First-principles data

NbRh (Pmma) was studied in LDA, where its density of states within about 0.4 eV of the Fermi energy equals 0.997 states/eV per atom.

The neutral Sr self-interstitial in SrY2Ag2Al7 (C2/m) (supercell size: 36 atoms) was studied in SOGGA, where its density of states within about 0.4 eV of the Fermi energy equals 0.370 states/eV per atom.

Within r2SCAN+SOC, Pt9CuIn2 (P4/mmm) is found to have a density of states within about 0.4 eV of the Fermi energy of 0.790 states/eV per atom.

Within v2-sregTM, a Ca dopant on a Sr site (16-fold site) in Sr3Ag9Zn2 (Immm) (with 16.7% calcium) is found to have a density of states within about 0.4 eV of the Fermi energy of 0.389 states/eV per atom.

An O dopant on a Se site (site 4 of 5) in Pt5SSe5Te4 (P3m1) (on 1 of 15 sublattice sites) was studied in HSE06+D3(BJ), where its density of states within about 0.4 eV of the Fermi energy equals 0.217 states/eV per atom.

A Te dopant on a Se site (site 1 of 2) in Y5PtSe4 (Fmmm) (on 1 of 12 sublattice sites) was studied in BEEF-vdW, where its density of states within about 0.4 eV of the Fermi energy equals 0.572 states/eV per atom.

paramelaconite (Cu4O3) was studied in r2SCAN+D3(BJ)-ATM, where its density of states within about 0.4 eV of the Fermi energy equals 0.171 states/eV per atom, its spin polarization P close to the Fermi level equals -8.32 % and its largest single-site spin moment (m_max) equals 0.624 Bohr magnetons. In the lab, Cu4O3 (I41/amd) shows an ordered moment of 0.46 μB (for Cu, on Cu²⁺, the only magnetic site, by neutron diffraction, on a natural single crystal).

Within HSE, a Sn dopant on a P site in BaAuP (P63/mmc) (with 25% tin) is found to have a density of states within about 0.4 eV of the Fermi energy of 0.187 states/eV per atom.